Calculated properties

Compound	Symmetry	Case	experimental value	Functional	Remark	Result
Pd<sub>5</sub>Al<sub>3</sub>	Pbam	nickel substituting for aluminum (Ni<sub>Al</sub>) (8-fold site), 1 in every 12 substituted	-	r²SCAN+rVV10	-	DOS near E<sub>F</sub> (about ±0.4 eV) 0.277 states/eV per atom
Ca<sub>6</sub>GeO<sub>8</sub>	Fm-3m	neutral oxygen vacancy (V<sub>O</sub>) (6-fold site), 30 atoms per supercell, pure elements as reference	-	WC	doubtful: it includes the strain energy of another functional's geometry	defect formation enthalpy ΔH<sub>f</sub> 7.26 eV
CsMnBiCl<sub>6</sub>	P312	-	-	GGA-PBEsol	-	frequency of the lowest Γ-point optical mode (negative values denote imaginary frequencies) 30.12 1/cm
SrScSn	-	(100) film, about 7 Å thick (on the ordered crystal's own axes)	-	GGA-PBEsol	-	workfunction 3.24 eV
wurtzite InAs	P6<sub>3</sub>mc	aluminum substituting for indium (Al<sub>In</sub>), 12.5% Al doping	InAs (wurtzite, P63mc): band gap 0.48 eV (nanostructure, 10 K, polarized photocurrent spectroscopy)	CAM-B3LYP	-	calculated largest spacing between adjacent energy levels near the Fermi level 2.950 eV; calculated HOMO-LUMO gap 2.950 eV
La<sub>3</sub>RhIn<sub>4</sub>	Im-3m	-	-	GGA-PBEsol	doubtful: the cell and its end members may not have kept one structure	RhIn–LaIn mixing energy (Pm-3m endmembers as reference) 304.4 meV/atom
L12-ordered Au<sub>3</sub>Cu	-	gallium substituting for copper (Ga<sub>Cu</sub>), 1 in every 8 substituted	-	GGA-PBEsol	-	DOS near E<sub>F</sub> (about ±0.4 eV) 0.308 states/eV per atom
MgV<sub>2</sub>HfO<sub>6</sub>	R3	neutral vanadium vacancy (Vac<sub>V</sub>) (site 1 of 2), 40-atom host supercell	-	r²SCAN+D3(BJ)-ATM	-	total spin moment m<sub>s</sub> of the cell 11 μ_B; maximum spin magnetic moment on a single atom 1.593 μ_B
Na2LiRhH6	Fm-3m	neutral Li vacancy, 40-atom cell, from the pure elements	-	r²SCAN	-	defect formation enthalpy ΔH<sub>f</sub> 3.58 eV
(100) Rb<sub>2</sub>TiF<sub>5</sub> surface	Immm	film 10.0 angstroms in thickness	-	r²SCAN+D3(BJ)	-	maximum spin magnetic moment on a single atom 0.772 μ_B
(11-20) ordered Sn<sub>0.8</sub>Ge<sub>0.2</sub>Te surface	R-3m	film 8.8 angstroms in thickness	-	GGA-PBEsol	-	ionization potential (IP) 4.45 eV
Sn<sub>3</sub>S<sub>5</sub>Se	P31m	2D sheet, 1L	-	r²SCAN+D3(BJ)-ATM+SOC	doubtful	ionization potential (IP) 6.86 eV
Ba<sub>3</sub>V<sub>2</sub>O<sub>8</sub>	R-3m	zirconium substituting for vanadium (Zr<sub>V</sub>), 1 in every 4 substituted	undoped Ba3V2O8 (R-3m): band gap 3.8 eV (powder, diffuse reflectance)	HSE06	-	calculated largest spacing between adjacent energy levels near the Fermi level 3.171 eV; calculated HOMO-LUMO gap 1.770 eV; total spin moment m<sub>s</sub> of the cell 1 μ_B; maximum spin magnetic moment on a single atom 0.443 μ_B
RbMgP	P4/nmm	-	-	HSE12	-	calculated E<sub>gap</sub> 2.52 eV
MgNb2S4	Pnnm	(001) surface, 8.4 Å film	-	r²SCAN	-	avg. NN distance r<sub>NN</sub> 2.431 Å; slab thickness between the outermost nuclei 7.371 Å; shortest interatomic contact 2.362 Å
(10-10) Y<sub>2</sub>RuIn<sub>3</sub> surface	P6<sub>3</sub>/mmc	film 10.0 angstroms in thickness	-	r²SCAN	-	DOS near E<sub>F</sub> (about ±0.2 eV) 0.700 states/eV per atom
RbAcIn<sub>2</sub>Br<sub>6</sub>	R3	-	-	r²SCAN	-	length of lattice vector a 8.418 Å; c 20.88 Å
Sc2In2GaN5	R-3m	neutral In vacancy, 30-atom cell	-	N12-SX	doubtful: the moment doesn't fit the electron count, so bands are partly filled on this k-mesh	calculated largest spacing between adjacent energy levels near the Fermi level 2.139 eV; calculated HOMO-LUMO gap 0.000 eV; total spin moment m<sub>s</sub> of the cell 1.444 μ_B; maximum spin magnetic moment on a single atom 0.517 μ_B
Mg2HgZn3Te6	P3m1	neutral Zn-on-Mg antisite (site 2 of 2), 36-atom cell	-	HSE06	-	mean radial shift ⟨Δr⟩ of the defect's first neighbours (negative if inward) -0.099 Å; largest displacement of a host atom 0.111 Å
CsRbHCl	R3m	(11-20) surface, 9.1 Å film	-	r²SCAN	-	γ<sub>surf</sub> 0.22 J/m²
La2Rh5B4	Fmmm	-	-	r²SCAN	-	DOS near E<sub>F</sub> (about ±0.4 eV) 0.324 states/eV per atom
RuCo<sub>8</sub>	I4/mmm	-	-	MACE-MPA-0 (machine-learned potential)	-	bulk elastic modulus 201 GPa
MgYPt<sub>4</sub>Al<sub>2</sub>	R-3m	-	-	GGA-PBEsol	-	DOS near E<sub>F</sub> (about ±0.2 eV) 0.430 states/eV per atom; G<sub>Hill</sub> 49.73 GPa; isotropic Young's modulus in the Voigt–Reuss–Hill (VRH) scheme 133.3 GPa; C<sub>11</sub> 241.4 GPa; C<sub>12</sub> 126.8 GPa; C<sub>13</sub> 103.9 GPa
BeSiP2	I-42d	S substituting for P, 1 in 32	-	GGA-PBEsol	-	calculated largest spacing between adjacent energy levels near the Fermi level 0.911 eV; calculated HOMO-LUMO gap 0.000 eV